First-principles data

BaLiCuO2 (Imma), 1 + 1 superlattice by DFT (PBEsol) => calculated E_gap 2.03 eV
perovskite strontium metagermanate by BEEF-vdW => heat of formation -2.23 eV per atom
SrAgBiSe3 (strontium silver bismuth selenide) (P2_1/m) by r2SCAN meta-GGA => average volume per atom 27.6 Å³/atom
Mn-Fe-Pt-Ni compound MnFePt2Ni4 (P-4m2), superlattice with 2/2 periodicity by PBEsol+DMFT => largest screened d-shell local moment in the paramagnetic phase 3.633 μB, instantaneous d-shell moment (maximum over sites) 3.785 μB
PtCoO2 (R-3m) by r2SCAN meta-GGA => electronic DOS in a window of about ±0.4 eV centered on the Fermi energy 0.181 states/eV per atom
LiCoIrSi (lithium cobalt iridium silicide) (F-43m), superlattice with 1/1 periodicity by SevenNet-0 (machine-learned potential) => GH 57.51 GPa, Young's modulus (Voigt–Reuss–Hill average) 156.4 GPa, highest Γ-point phonon frequency of the simulation cell 444.5 cm-1, Hill-averaged Poisson ratio 0.359, polycrystalline longitudinal sound velocity 5.050 km/s, polycrystalline shear wave velocity 2.365 km/s
L12 TiRh3 by r2SCAN meta-GGA => electronic DOS in a window of about ±0.4 eV centered on the Fermi energy 0.846 states/eV per atom
Cu6TiIn (P21/m), 2 + 2 superlattice by DFT (PBEsol) => heat of formation -0.05 eV per atom
CsKAu2Cl8 (P-1), 2 + 2 superlattice by AM05 (remark: doubtful: it includes the strain energy of another functional's geometry) => heat of formation -0.96 eV per atom
SiGeSe2S2 (P2_1), superlattice with 2/2 periodicity by r2SCAN+D3(BJ) => CBM effective mass 0.86 m0
Ag2ScInS4 (I-4), 1 + 1 superlattice by HLE17 => CBM effective mass 1.21 m0
KRbGd2Se2S2 (P2/m), 1 + 1 superlattice by r2SCAN meta-GGA => magnetic moment 1.75 μB/atom
Ti4CrWAl2Ga2 (P2/m), superlattice with 2/2 periodicity by DFT (PBEsol) => magnetic moment 0.24 μB/atom
ZnCd5Se2Te4 (P3m1) by r2SCAN meta-GGA => CBM effective mass 0.10 m0
SrAgBiS3 (strontium silver bismuth sulfide) (P2_1/m) by SevenNet-0+D3(BJ) (machine-learned potential) => GH 19.27 GPa, Young's modulus (Voigt–Reuss–Hill average) 51.02 GPa, highest Γ-point phonon frequency of the simulation cell 271.9 cm-1, Hill-averaged Poisson ratio 0.324, polycrystalline longitudinal sound velocity 3.570 km/s, polycrystalline shear wave velocity 1.821 km/s
elemental gallium (Cmcm) by r2SCAN meta-GGA => a 2.701 angstrom, b 7.986 angstrom, lattice parameter c 3.360 angstrom, ρ_calc 6.389 g/cm³, average nearest-neighbor distance 2.701 angstrom, average distance between Ga and its 8 nearest neighbours 2.779 angstrom [experimental value: a = 2.9, b = 8.13, c = 3.17 Å (257 K, diffraction, on the paper's own axes); Ga (Cmce): density 5.9 g/cm³ (298 K, rounded value)]